Calculated properties

compound & symmetry & case & method & remark & result & experimental value \\
\hline
BaTiF$_6$ (11$\bar{2}$0) surface & R$\bar{3}$m, rhombohedral & d$_{slab}$ = 14.8 Å & HISS+SOC & - & ionization energy 11.63 eV & - \\
ZrTiSn (100) surface & I4/mmm, tetragonal & d$_{slab}$ = 7.9 Å & PBEsol & - & density of states within about 0.2 eV of the Fermi level 1.141 states/eV per atom; spin polarisation near the Fermi level -0.04 % & - \\
WPt$_3$ (001) surface & Pmmn, orthorhombic & d$_{slab}$ = 9.7 Å & MS-B86bl & - & density of states within about 0.2 eV of the Fermi level 0.668 states/eV per atom & - \\
BaO$_3$ & Aea2, orthorhombic & - & LDA & - & energy of formation -1.68 eV/atom & - \\
TaW$_3$Mo$_8$ & Immm, orthorhombic & - & MS-B86bl & - & density of states within about 0.4 eV of the Fermi level 0.520 states/eV per atom & - \\
Fe$_3$Pt$_4$In & Pmmm, orthorhombic & - & r²SCAN+rVV10 & - & net moment 1.32 μB/atom & - \\
YNiP$_2$ & I$\bar{4}$m2, tetragonal & arsenic incorporated on the phosphorus sublattice ($\mathrm{As_{P}}$), 1/18 substitution & PBEsol & - & substitution energy 0.49 eV & - \\
Pb$_2$ScTaO$_6$ & Pmm2, orthorhombic & chlorine incorporated on the oxygen sublattice ($\mathrm{Cl_{O}}$) (site 3 of 5), with 8.33% chlorine & PBEsol & doubtful & net spin moment of the cell 0.099 μB; largest spin moment on one atom 0.016 μB & - \\
LaCoPO & - & slab model of the (100) surface, ≈10 Å thick, La → Lu substitution at the outermost La sites & PBEsol & - & work function 4.29 eV & - \\
Sr$_3$BSbO$_3$ & P6$_3$/mmc, hexagonal & bismuth incorporated on the antimony sublattice ($\mathrm{Bi_{Sb}}$), 1/6 substitution & SevenNet-0+D3(BJ) (machine-learned potential) & - & substitution energy 0.40 eV & - \\
Pt3Cu2Al3 & P4mm & neutral Pt-on-Al antisite (next to 6 Al, 4 Cu and 2 Pt), 32-atom cell, from the pure elements & PBEsol & - & defect formation energy -0.97 eV & - \\
rhombohedral Ba$_2$BiTaO$_6$ & R$\bar{3}$ & substitutional iridium impurity at the bismuth site, 1 out of 4 & PET-OMat-S (machine-learned potential) & - & substitution energy 2.68 eV & - \\
Ta$_5$Nb$_2$Ni$_6$ (10$\bar{1}$1) surface & R$\bar{3}$m, rhombohedral & d$_{slab}$ = 12.5 Å & mBEEF & - & work function 4.27 eV & - \\
RaAgPoF (101) surface & P4/nmm, tetragonal & d$_{slab}$ = 8.4 Å & SCAN+rVV10 & doubtful: it includes the strain energy of another functional's geometry & surface energy 0.52 J/m2 & - \\
MnTiF6 & Fm-3m & (001) surface, 4.0 Å film & PBEsol & - & electron affinity 5.21 eV & - \\
Y$_4$CSeS$_2$ & P2/m, monoclinic & - & r²SCAN & - & lattice constant a 6.709 Å; lattice constant b 3.841 Å; lattice constant c 6.850 Å; β of the conventional cell 109.0 ° & - \\
Co4RhNiAl6 & Imm2 & - & r²SCAN & - & spin polarisation near the Fermi level 38.89 %; largest spin moment on one atom 0.658 μB & - \\
Ni$_3$AuSb$_8$ & R$\bar{3}$, rhombohedral & neutral nickel antisite on the antimony site ($\mathrm{Ni_{Sb}}$) (next to 3 Ni and 1 Sb), vs. pure elements, 48 atoms/cell & BEEF-vdW & doubtful: it includes the strain energy of another functional's geometry & defect formation energy 1.66 eV & - \\
Fe$_2$CoPt$_3$Ni$_2$ & Pmmm, orthorhombic & ruthenium incorporated on the iron sublattice ($\mathrm{Ru_{Fe}}$), 1/8 substitution & SOGGA & doubtful: it includes the strain energy of another functional's geometry & substitution energy 1.10 eV & - \\
LaRhP & I4$_1$md, tetragonal & barium incorporated on the lanthanum sublattice ($\mathrm{Ba_{La}}$), 1/10 substitution & r²SCAN & - & density of states within about 0.4 eV of the Fermi level 0.552 states/eV per atom & - \\
Mg6RhAg & I4/mmm & neutral Rh-on-Mg antisite (13-fold site), 72-atom cell, from the pure elements & PET-OMat-S (machine-learned potential) & - & defect formation energy 0.09 eV & - \\
tetragonal holmium nickel borocarbide & I4/mmm, #139 & - & HSE06 & - & net moment 0.74 μB/atom & saturation moment per atom 1.667 μB (single crystal, in a saturating field, 2 K, SQUID magnetisation) \\
YRh$_2$PdGa$_4$ (11$\bar{2}$0) surface & R$\bar{3}$m, rhombohedral & d$_{slab}$ = 6.3 Å & r²SCAN & - & computed band gap 0.00 eV & - \\
Cd$_3$O$_2$S (010) surface & Cc, monoclinic & d$_{slab}$ = 5.7 Å & HSE06 & - & ionization energy 6.71 eV & - \\